At the DFT (r2SCAN) level, GeO<sub>8</sub>Ti<sub>2</sub>Zr (P422) shows a V/N of 9.9 Å^3/atom.
At the mBEEF level, BaCsP (P4/nmm) shows a V/N of 43.6 Å^3/atom.
At the PET-MAD-S 1.6 (machine-learned potential) level, In<sub>4</sub>Se<sub>4</sub>Sn (Pa-3) shows a V/N of 29.9 Å^3/atom.
In the lab, AlB2Fe2 (Cmmm) shows a volume of 9.28 Å³/atom (diffraction). According to MS-B86bl, AlB<sub>2</sub>Fe<sub>2</sub> (Cmmm) (spins parallel) has a V/N of 9.1 Å^3/atom.
At the DFT (r2SCAN) level, GaMgPd<sub>4</sub>Zn<sub>2</sub> (Cmmm) (at 16 GPa) shows a V/N of 13.2 Å^3/atom.
At the DFT (PBEsol) level, GaNi<sub>8</sub> (I4/mmm) shows a V/N of 10.6 Å^3/atom.
At the PET-OMAD-S (machine-learned potential) level, La<sub>4</sub>P<sub>2</sub>SbSe (P2/m) shows a V/N of 28.8 Å^3/atom.
According to DFT (PBEsol), Hg<sub>3</sub>Se<sub>3</sub>Te<sub>4</sub>Zn<sub>4</sub> (R3m) has a V/N of 28.3 Å^3/atom.